DFT results

Within SevenNet-0 (machine-learned potential), SrHfTa2O8 in Cm (-1.5% biaxial strain in the (001) plane) is found to have a V/N of 13.9 Å³/atom.
Within LDA, Y<sub>2</sub>Sc<sub>2</sub>AlInN<sub>6</sub> in P2/m (biaxially strained by -4.5% in the (001) plane) (remark: doubtful: the gap is so narrow that the bands may be inverted) is found to have a m<sub>h</sub>* (harmonic average over directions) of 0.451 m_e.
Within mBJ, Na<sub>2</sub>CoGeO<sub>4</sub> in Pmn2<sub>1</sub> (magnetic ordering: ferromagnetic) is found to have a magnetic moment per atom of 0.38 μ_B/atom.
Zn<sub>2</sub>SeTe in P3m1 was studied in PBEsol, where its elastic stiffness constant C<sub>13</sub> equals 32.39 GPa, its elastic stiffness constant C<sub>33</sub> equals 110.4 GPa, its elastic stiffness constant C<sub>44</sub> equals 20.81 GPa, its polycrystalline Poisson's ratio ν (Hill average) equals 0.305, its v<sub>L</sub> (polycrystal) equals 4.012 km s⁻¹ and its shear sound speed (polycrystalline) equals 2.124 km s⁻¹.
Within PBEsol, BaNi<sub>2</sub>AsSb in I4mm is found to have an a-axis length of 4.267 angstrom, a unit cell dimension c of 11.49 angstrom, a mass per unit volume of 7.164 g/cm³ and a mean nearest-neighbour (NN) spacing of 2.593 angstrom.
CoNiSi4 in R-3m (+1% uniaxial strain along [1-100]) was studied in GFN1-xTB (tight binding), where its elastic strain energy equals -0.139 meV/atom and its uniaxial stress (+ tensile, − compressive) equals 0.314 GPa.
Within PBE, B1 TiC is found to have an elastic stiffness constant C<sub>44</sub> of 168.6 GPa, a polycrystalline Poisson's ratio ν (Hill average) of 0.215, a v<sub>L</sub> (polycrystal) of 10.05 km s⁻¹, a shear sound speed (polycrystalline) of 6.055 km s⁻¹ and a θ<sub>D</sub> from elastic constants of 919.5 K. In the lab, TiC (Fm-3m) shows a C44 of 180.9 GPa (single crystal, 298 K), a Poisson's ratio of 0.19 (ceramic, 298 K, hot-pressed, pulse echo overlap), a longitudinal speed of sound of 10.09 km/s (ceramic, 96% dense, pulse-echo ultrasonic), a transverse speed of sound of 6.1 km/s (ceramic, 96% dense, pulse-echo ultrasonic) and a Debye temperature of 940 K (from elastic constants, per gram-atom basis, average or preferred value).
ScGe<sub>2</sub>NbO<sub>6</sub> in Amm2 (biaxially strained by -3% in the (001) plane) was studied in HSE06, where its calculated E<sub>g</sub> equals 3.96 eV.
PrPt4In in F-43m was studied in PBEsol, where its a-axis length equals 7.572 angstrom, its mass per unit volume equals 15.85 g/cm³, its mean nearest-neighbour (NN) spacing equals 2.824 angstrom, its smallest first-neighbour distance of praseodymium equals 3.140 angstrom and its d<sub>max</sub> from Pr to its first coordination shell equals 3.279 angstrom.
Within PBE, Pb3ZrTi2O9 in P4mm (+0.75% biaxial strain in the (001) plane) is found to have a calculated lowest direct bandgap of 2.645 eV.
Within GW (G0W0@PBE), InGaN<sub>2</sub> in P3m1 (biaxially strained by -0.75% in the (0001) plane) is found to have a calculated E<sub>g</sub> of 1.10 eV. As measured, In0.5Ga0.5N (alloy, wurtzite, P63mc) has a band gap of 1.75 eV (film, 295 K, optical absorption).
Ru<sub>5</sub>Ni in P-6m2 was studied in MACE-MPA-0 (machine-learned potential), where its VRH shear modulus G equals 173.0 GPa, its Hill Young's modulus E<sub>H</sub> equals 436.2 GPa, its elastic stiffness constant C<sub>11</sub> equals 588.0 GPa, its elastic stiffness constant C<sub>12</sub> equals 187.8 GPa, its elastic stiffness constant C<sub>13</sub> equals 169.1 GPa and its elastic stiffness constant C<sub>33</sub> equals 514.2 GPa.
Heusler MnNi<sub>2</sub>Sb in Fm-3m was studied in PBEsol, where its highest spin moment of any atom equals 3.478 μ_B.
Within PBEsol, MnNiB2P2 in Pm (+2.4% (010) biaxial strain) is found to have an electronic DOS in a window of about ±0.2 eV centered on the Fermi energy of 0.416 states/eV per atom, a spin polarization P close to the Fermi level of -11.36 %, a highest spin moment of any atom of 1.524 μ_B, an elastic strain energy of 12.76 meV/atom and a mean in-plane normal stress in the tension-positive convention of 7.856 GPa.
Within LDA, MnS<sub>2</sub> in Pnnm (remark: not the ground state; doubtful) is found to have an electronic DOS in a window of about ±0.2 eV centered on the Fermi energy of 0.374 states/eV per atom and a spin polarization P close to the Fermi level of 8.64 %.
Within PBEsol, PdNi in P-3m1 (-2% biaxial strain in the (0001) plane) is found to have an electronic DOS in a window of about ±0.2 eV centered on the Fermi energy of 1.896 states/eV per atom, an average band velocity magnitude at E<sub>F</sub> of 2.264 10⁵ m/s, a spin polarization P close to the Fermi level of -71.45 %, a highest spin moment of any atom of 0.781 μ_B, an elastic strain energy of 10.57 meV/atom and a mean in-plane normal stress in the tension-positive convention of -7.158 GPa.